iron nickel boride FeNiB₂ (space group No. 26), uniaxial strain ∥ [010]: -0.8% by GGA-PBEsol => V/N 7.7 Å³ per atom
Pt4GeSi3 (space group Pm), +2% uniaxial strain along [100] by DFT-LDA => V/N 15.2 Å³ per atom
shandite-type Pd₃Pb₂S₂ by GGA-PBEsol => V/N 20.1 Å³ per atom
cadmium mercury sulfide Cd₃Hg₅S₈ (space group No. 156) by PET-MAD-S 1.6 (machine-learned potential) => V/N 25.9 Å³ per atom
TaW₂Mo intermetallic (space group No. 15) by r²SCAN => V/N 16.3 Å³ per atom
R-phase BiFeO₃, (0001)-plane biaxial strain: +1.5% by GGA-PBEsol => V/N 12.3 Å³ per atom [measured: unstrained BiFeO3 (R3c): volume = 12.47 Å³/atom (295 K, diffraction)]
Sm3VSb5 (space group P63/mcm) by GGA-PBE => V/N 26.1 Å³ per atom
Ba₂SrHfTi₂O₉ (space group No. 65) by MACE-MPA-0 (machine-learned potential) => V/N 13.4 Å³ per atom